Computed values

## beta-molybdenum digermanide, -0.5% biaxial strain in the (001) plane
PBE results
volume: 15 Å³ per atom
measured: unstrained MoGe2 (Pnma): volume = 15.65 Å³/atom (diffraction)

## cubic barium selenate (F-43m)
PBEsol results
lattice constant a: 7.571 Å
density: 4.291 g/cm³
mean distance to the nearest neighbour: 1.904 Å